First-principles data

We ran PBE+U on trigonal Co2Ni2Nb2O9 (P-3c1, No. 165) and found that its volume per atom is 11.1 Å3/atom.
We ran GGA-PBEsol on orthorhombic NbVO4 (Cmmm, No. 65) ((001) plane strained biaxially by +2.25%, remaining dimensions unchanged) (remark: not the ground state) and found that its largest atomic spin magnetic moment is 1.102 μB, its ΔE vs. the undeformed cell is 16.50 meV/atom and its direction-averaged in-plane stress σip (positive for tension) is 10.43 GPa.
We ran GGA-PBEsol on HfZr3O8 (I-42m) and found that its heat of formation is -3.57 eV per atom.
When rhombohedral GaAl3As4 (R3m, No. 160) is calculated with DFT-LDA, the conduction-band effective mass is 0.09 m₀.
When monoclinic Pb2GeSi5 (Cm, No. 8) is calculated with PBE+rVV10L (remark: doubtful: it includes the strain energy of another functional's geometry), the heat of formation is 0.31 eV per atom.
We ran r2SCAN meta-GGA on hexagonal Ti6AlSiC4 (P-6m2, No. 187) (+1% (0001) biaxial strain) (remark: doubtful: the average over energy may be far from the value at the Fermi level itself, and can even change the other way) and found that its mean density of states in a window of roughly ±0.4 eV centred on EF is 0.296 states/eV per atom.
We ran PBE+U on trigonal Mn2Fe2Nb2O9 (P-3c1, No. 165) and found that its largest atomic spin magnetic moment is 4.600 μB.
When trigonal AlBSb2 (P3m1, No. 156) is calculated with PBE+D3, the heat of formation is 0.31 eV per atom.
When tetragonal FeCo2Ni (P4/mmm, No. 123) (-0.5% (100) biaxial strain) is calculated with PET-OMat-S (machine-learned potential), the volume per atom is 11.0 Å3/atom.
We ran BLYP+D3 on rhombohedral Mg2Cd2Zn3O7 (R3m, No. 160) (-1.2% (0001) biaxial strain) and found that its volume per atom is 13.6 Å3/atom.
When orthorhombic Cu6ZnBi (Pmm2, No. 25) (+2% (010) biaxial strain) is calculated with r2SCAN meta-GGA, the volume per atom is 14.0 Å3/atom.
We ran GGA-PBEsol on orthorhombic Cd4HgSe2Te3 (Imm2, No. 44) (+1% (100) biaxial strain) and found that its ΔE vs. the undeformed cell is 1.197 meV/atom and its direction-averaged in-plane stress σip (positive for tension) is 0.685 GPa.
We ran HSEsol on cubic Rb3Bi (Fm-3m) and found that its calculated Eg^dir is 0.604 eV.
When cubic K2AuBi (F-43m, No. 216) is calculated with GGA-PBE, the lowest ω_opt(Γ) (< 0 if imaginary) is -31.21 cm-1.
We ran GGA-PBEsol on orthorhombic Sc2InN3 (Immm, No. 71) (remark: without LO-TO splitting) and found that its top zone-centre optical mode is 547 cm-1.
Experiment gives TaN (P6/mmm) a volume of 11.28 Å³/atom (diffraction). When delta-TaN (Fm-3m, No. 225) is calculated with GGA-PBEsol, the volume per atom is 10.5 Å3/atom.
In experiments on Mo2B (I4/mcm), the formation enthalpy is -106.8 kJ/mol (tetragonal). We ran revTPSS on tetragonal Mo2B (I4/mcm) (remark: doubtful: it includes the strain energy of another functional's geometry) and found that its heat of formation is -0.38 eV per atom.
When cubic Pd (Fd-3m, No. 227) is calculated with WC, the mean density of states in a window of roughly ±0.2 eV centred on EF is 1.702 states/eV per atom.
When BaAg2SnS4 (I222) (-0.5% biaxial strain in the (001) plane) is calculated with PBE0@PBE, the calculated Eg^dir is 2.726 eV.
When tetragonal Pb2ZrTiO6 (P4/mmm, No. 123) (external pressure of 2.5 GPa) is calculated with GGA-PBE, the lattice parameter a is 5.721 Å, the unit-cell edge length c is 4.086 Å, the D_calc is 8.063 g cm⁻³, the average nearest-neighbor distance is 2.163 Å, the minimum distance from Ti to its nearest neighbors is 1.957 Å and the largest Ti–ligand distance in the first coordination shell is 2.043 Å.
When trigonal In2GaSbAs2 (P3m1, No. 156) (under uniaxial strain of +1.6% in the [0001] direction, other dimensions fixed) is calculated with GGA-PBE, the mean density of states in a window of roughly ±0.2 eV centred on EF is 0.077 states/eV per atom.
When monoclinic ZrNb7 (P2/m, No. 10) is calculated with SevenNet-0 (machine-learned potential), the volume per atom is 18.8 Å3/atom.
We ran GGA-PBE on monoclinic NiAg3In8 (C2, No. 5) ([001] axis strained uniaxially by +0.5%) (remark: doubtful) and found that its mean density of states in a window of roughly ±0.4 eV centred on EF is 0.376 states/eV per atom.
When a sheet of Mo2SSe3 (-3% uniaxial strain along a shortest lattice vector) is calculated with HSE06@PBE (remark: doubtful), the IP is 5.33 eV.
When monoclinic Ta2I (C2/m, No. 12) is calculated with r2SCAN+SOC, the mean density of states in a window of roughly ±0.2 eV centred on EF is 0.835 states/eV per atom and the Fermi velocity averaged over the Fermi surface is 3.622 10⁵ m/s.
When rhombohedral In5Sb4As (R3m, No. 160) is calculated with vdW-DF-cx, the volume per atom is 34.3 Å3/atom.
When ZrSi2O6 (C222) is calculated with PBE0@PBE, the calculated energy band gap is 7.54 eV.
We ran GGA-PBE on trigonal YIn2N3 (P-3m1, No. 164) (remark: doubtful) and found that its hole effective mass (harmonic mean over directions) is 0.650 m₀.
When orthorhombic HfIr3Rh3As4 (Amm2, No. 38) (+2% (100) biaxial strain) is calculated with MACE-MPA-0 (machine-learned potential), the volume per atom is 16.1 Å3/atom.
When trigonal HfSiC2 (P3m1, No. 156) is calculated with PW91, the calculated energy band gap is 0.42 eV.
We ran PET-OMat-S (machine-learned potential) on trigonal Pb2MgSeTe2 (P-3m1, No. 164) (using the Pb2CdSeTe2 cell parameters) and found that its elastic stiffness c44 is 26.34 GPa, its Hill-averaged Poisson ratio is 0.284, its longitudinal wave velocity of the polycrystalline aggregate is 3.110 km/s, its transverse sound velocity vt of the polycrystalline aggregate is 1.708 km/s and its elastic-constant Debye temperature TD is 179.9 K.
When monoclinic CrF2 (P21/c, No. 14) ((100) plane strained biaxially by +2.4%, remaining dimensions unchanged) is calculated with PBE+D3(BJ), the net magnetic moment μ is 1.33 Bohr magnetons per atom.